Task: estimate the PET-MAD-S 1.6 (machine-learned potential) result for tetragonal ZrNbRu intermetallic [I4mm].
Answer: energy of formation -0.33 eV/atom

Q: What does MS2 give for trigonal Ge6SiSn [P3m1]?
A: The energy of formation is 0.07 eV/atom.

Task: estimate the r2SCAN+D3(BJ)-ATM result for rhombohedral Sc2SnC (scandium tin carbide) [R-3m].
Answer: energy of formation -0.84 eV/atom

Q: What does HSE06 give for rhombohedral HgBeZn2S4 (mercury beryllium zinc sulfide) [R3m] (remark: doubtful: it includes the strain energy of another functional's geometry)?
A: The energy of formation is -0.76 eV/atom.

Q: What does LDA give for monoclinic Ba7SrSi16 (barium strontium silicide) [Pm] (remark: doubtful: it includes the strain energy of another functional's geometry)?
A: The energy of formation is -0.37 eV/atom.

Task: estimate the PBEsol result for tetragonal AsFNa2Sr [P4/mmm].
Answer: energy of formation -1.55 eV/atom

Task: estimate the MACE-MPA-0 (machine-learned potential) result for cubic FeNi2Ge (iron nickel germanide) [Fm-3m].
Answer: energy of formation -0.11 eV/atom
As measured, FeNi2Ge (alloy, Pm-3m) has a formation enthalpy of -103.2 kJ/mol (high-temperature direct reaction calorimetry).

Task: estimate the MACE-MPA-0 (machine-learned potential) result for trigonal HfFe2Pd9 intermetallic [P-3m1] (remark: not the ground state).
Answer: energy of formation -0.35 eV/atom

Task: estimate the r2SCAN+SOC result for hexagonal PbGe5 (lead germanide) [P63mc] (remark: doubtful: it includes the strain energy of another functional's geometry).
Answer: energy of formation 0.16 eV/atom

Q: What does rVV10 give for trigonal NbSeSnTe3 [P3m1]?
A: The energy of formation is -0.22 eV/atom.

Q: What does LDA give for rhombohedral RbTlS (rubidium thallium sulfide) [R3m] (remark: doubtful: it includes the strain energy of another functional's geometry)?
A: The energy of formation is -0.74 eV/atom.

Q: What does PET-MAD-S 1.6 (machine-learned potential) give for tetragonal NS3Y4 [I4/mmm]?
A: The energy of formation is -2.13 eV/atom.